DFT results

Within PET-OMat-S (machine-learned potential), Ag2PbSnSe4 [I-4] is found to have a formation energy per atom of -0.28 eV per atom.

Nb2WMoO8 [Pmmm, no. 47] was studied in DFT-r2SCAN, where its average DOS within approximately ±0.4 eV of the Fermi level equals 0.440 states/eV per atom.

Within DFT-PBEsol, Ge3Hf3N8 [Pm, no. 6] is found to have a V/N of 14.2 Å³/atom.

Ga4TeSeS2 [P3m1, no. 156] (+0.5% equibiaxial strain in (0001)) was studied in rVV10 (remark: without LO-TO splitting), where its top zone-centre optical mode equals 299 cm-1.

HfSi4C5 [P3m1, no. 156] was studied in GFN1-xTB (tight binding), where its bulk modulus B equals 171 GPa.

Within DFT-r2SCAN, alpha-cadmium sulphate (remark: without LO-TO splitting) is found to have a top zone-centre optical mode of 1140 cm-1.

Within DFT-PBE, an ultrathin sheet of YInTe2Cl2 (strained +4.8% along both in-plane axes) (remark: doubtful) is found to have an electron affinity of 4.07 eV.

Hf2VSiO8 [P-4m2, no. 115] (at 1.5 GPa) was studied in DFT-PBE, where its largest single-site spin moment (m_max) equals 1.010 μ_B.

Within DFT-PBEsol, Ba2TiPbO6 [Amm2, no. 38] (+2.4% equibiaxial strain in (100)) is found to have a distance from titanium to the furthest atom in its first coordination sphere of 1.907 Å and an ε⊥ (normal to the (100) plane) of -1.647 %.

Pb2AlNbO6 [P4/mmm, no. 123] was studied in mBJ, where its calculated minimum direct energy gap equals 1.317 eV.

As measured, Ti (Im-3m) has a volume of 17.68 Å³/atom (298 K, diffraction). Within SevenNet-0 (machine-learned potential), Ti [Im-3m] is found to have a V/N of 17.2 Å³/atom.

Within DFT (LDA), Pb2BiTaO6 [Pmm2, no. 25] is found to have an effective mass of electrons of 0.49 m_0.

Within MACE-MPA-0 (machine-learned potential), HfTiSnSiO8 [Pmmm, no. 47] is found to have a bulk modulus B of 211 GPa.

SrBi [Cmcm] (at 3 GPa) was studied in DFT-PBEsol, where its cell parameter a equals 4.700 Å, its b lattice parameter equals 12.17 Å, its c-axis length equals 4.618 Å, its density equals 7.456 g/cm3, its avg. NN distance rNN equals 3.310 Å and its minimum first-shell coordination distance d_min of Sr equals 3.310 Å.

Within SevenNet-0 (machine-learned potential), Zn3SSeTe [P3m1, no. 156] is found to have a lowest Γ-point phonon frequency excluding acoustic modes (imaginary reported as negative) of 43.12 cm-1.

NbRuO4 [Cmmm, no. 65] (-1% equibiaxial strain in (010)) was studied in DFT-r2SCAN (remark: doubtful: the average over energy may be far from the value at the Fermi level itself, and can even change the other way), where its average DOS within approximately ±0.2 eV of the Fermi level equals 0.588 states/eV per atom.

Within MS2, hcp molybdenum (remark: doubtful: it includes the strain energy of another functional's geometry) is found to have an energy relative to the face-centred cubic (fcc) structure of 21.72 meV/atom.

Within PET-MAD-S 1.6 (machine-learned potential), Cd5S2SeTe2 [R3m, no. 160] (-2.25% uniaxial strain parallel to [0001]) (remark: without LO-TO splitting) is found to have a top zone-centre optical mode of 282 cm-1.

Within WC, BaMnZn2 [P4/mmm, no. 123] (spin-restricted) is found to have an average DOS within approximately ±0.4 eV of the Fermi level of 1.581 states/eV per atom.

Within DFT-PBE, Fe2Ni [I4/mmm, no. 139] (+1.6% equibiaxial strain in (001)) is found to have a magnetic moment per atom of 1.93 Bohr magnetons per atom.

CsPbIClBr [Pmmm, no. 47] was studied in DFT-PBEsol, where its lowest Γ-point phonon frequency excluding acoustic modes (imaginary reported as negative) equals -35.44 cm-1.

Within DFT-PBEsol, SnSiGe2 [P3m1, no. 156] (ordered, space group P3m1, 25% unlike pairs) is found to have an average DOS within approximately ±0.4 eV of the Fermi level of 0.090 states/eV per atom and a total energy with respect to the P31m-ordered phase of 2.463 meV/atom.

Within MACE-MPA-0 (machine-learned potential), Ba2ZrSnO6 [Fm-3m, no. 225] (at 6 GPa) is found to have a V/N of 14.4 Å³/atom.

Measurements on Si3N4 (amorphous) find a band gap of 5.0 eV (298 K). willemite-II silicon nitride was studied in DFT-PBE, where its calculated electronic band gap equals 4.00 eV.